DFT results

| Formula | Space group | System | measured | Method | Remark | Result |
|---|---|---|---|---|---|---|
| Al3As4Ga | No. 8 | Cm chemical order, 46% hetero-pairs | - | PBEsol | - | volume per atom 23 A^3/atom |
| ZrSiC2 | Cm | -3% uniaxial strain along [001] | - | PET-MAD-S 1.6 (machine-learned potential) | - | E_strain 12.21 meV atom⁻¹; applied uniaxial stress (σ > 0 for tension) -10.51 GPa |
| MgSi2 | P-3m1 | - | - | WC | - | volume per atom 19 A^3/atom |
| FePd3 | No. 225 | - | FePd3 (Pm-3m): formation enthalpy = -63.99 kJ/mol (high-temperature direct synthesis calorimetry) | MACE-MPA-0 (machine-learned potential) | - | E_f 0.0 eV atom⁻¹ |
| N5Nb2Ta2Zr | No. 139 | - | - | PBE | doubtful: it includes the strain energy of another functional's geometry | E_f -1.3 eV atom⁻¹ |
| AlB2GaN4 | No. 8 | (100)-plane biaxial strain: -3% | - | LDA | - | computed minimum direct energy gap 3.957 eV |
| Co6CuRhTa4 | No. 8 | (100)-plane biaxial strain: -0.8% | - | PBEsol | - | N(E) within ~0.4 eV of EF 1.258 states/eV per atom; spin polarisation in the vicinity of the Fermi level -8.17 %; largest atomic spin magnetic moment 0.894 Bohr magnetons; E_strain 2.332 meV atom⁻¹; ⟨σ∥⟩ (tension positive) -3.718 GPa |
| SiO2 | Fddd | - | SiO2 (amorphous, fused silica): band gap = 9.0 eV (298 K) | PBE0 | - | computed Eg 8.3 eV |
| Cu2CoSn | Fm-3m | at 8 GPa | - | PBEsol | - | computed Eg 0.0 eV |
| AsB2Ga2N3 | No. 25 | - | - | rev-vdW-DF2 | - | hole effective mass mh* harmonically averaged over directions 1.190 m0 |
| Sc2YN3 | P-3m1 | - | - | MACE-MPA-0 (machine-learned potential) | without LO-TO splitting | highest optical phonon frequency at Γ 626 cm⁻¹ |
| Fe2MnNi5Pd4 | No. 25 | (100)-plane biaxial strain: +2.4% | - | r2SCAN | - | N(E) within ~0.4 eV of EF 0.566 states/eV per atom; spin polarisation in the vicinity of the Fermi level -49.60 %; largest atomic spin magnetic moment 3.972 Bohr magnetons |